Computed values

We ran DFT-PBE on InNa7O4 (Cmmm) and found that its density is 2.633 g/cm³, its mean distance to the nearest neighbour is 2.320 Å, its lattice constant a is 6.802 Å, its lattice constant b is 9.280 Å, its lattice constant c is 6.789 Å and its mean distance from the Na site to its 2 nearest neighbours is 2.385 Å.
When BaFeSi (P21/c) is calculated with DFT-PBE, the calculated gap between filled and empty bands at the mesh's k-points, which can be wider than the band gap (0 if under 0.1 eV) is 0.00 eV.
When an ultrathin sheet of PbSe (both in-plane lattice constants changed by -2%) is calculated with DFT-PBEsol, the mean distance to the nearest neighbour is 2.805 Å, the height between the outermost atoms is 2.821 Å, the shortest distance from Pb to its first shell of neighbours is 2.805 Å and the longest distance from Pb to its first shell of neighbours is 2.995 Å.
We ran DFT-r2SCAN on Ti4NbN5 (C2/m) ([100] axis strained uniaxially by +2%) and found that its density of states within about 0.2 eV of the Fermi level is 0.424 states/eV per atom.
When PbGeCSe (P3m1) is calculated with r2SCAN+rVV10, the density of states within about 0.2 eV of the Fermi level is 0.335 states/eV per atom and the mean Fermi velocity is 8.267 10⁵ m/s.
We ran DFT-r2SCAN on a sheet of NbReS4 and found that its ionization potential is 5.97 eV.
We ran GFN1-xTB (tight binding) on GaP (P63/mmc) and found that its energy relative to the wurtzite structure is 397.9 meV/atom.
We ran DFT (LDA) on MnBi2Te4 (R-3m) (+3% uniaxial strain along [11-20]) (remark: not the ground state) and found that its net moment is 0.71 μB per atom.
When ordered Sn0.375Si0.625 (Pm) is calculated with GFN1-xTB (tight binding), the bulk modulus is 74 GPa.
When tetragonal GeO2 (Pnnm before geometry optimization) is calculated with HSE06@PBE, the calculated smallest direct gap is 3.418 eV. Measurements on it find a band gap of 4.68 eV (rutile, 10 K, optical absorption).
When MgGeN2 (P3m1) is calculated with DFT-PBEsol, the volume is 12.0 Å³ per atom.
We ran DFT-PBE on ordered Cd0.25Zn0.75Te (P3m1) and found that its volume is 31.1 Å³ per atom.
When PbSnO2S (I4mm) is calculated with SevenNet-l3i5 (machine-learned potential), the energy of formation is -0.87 eV per atom.
We ran optB86b-vdW on Ti3Mo3C2N4 (P3m1) and found that its volume is 10.0 Å³ per atom.
When In4GaPAs4 (R3m) ([0001] axis strained uniaxially by +2.4%) is calculated with DFT-PBEsol, the energy relative to the unstrained cell is 4.562 meV/atom and the uniaxial stress, positive in tension is 2.320 GPa.
We ran DFT-PBE on NiWO4 (P2/c) (-0.75% biaxial strain in the (001) plane) and found that its mean electron mass is 0.88 electron masses.